We ran DFT-HSE06 on indium sulfide (InS) (Pnnm, no. 58) and found that its volume is 25.5 Å³/atom. In experiments on it, the volume is 23.29 Å³/atom (diffraction).

We ran DFT-r2SCAN on the F2Hf5O9(001) surface (P2_1, no. 4) and found that its ionization energy is 7.62 eV.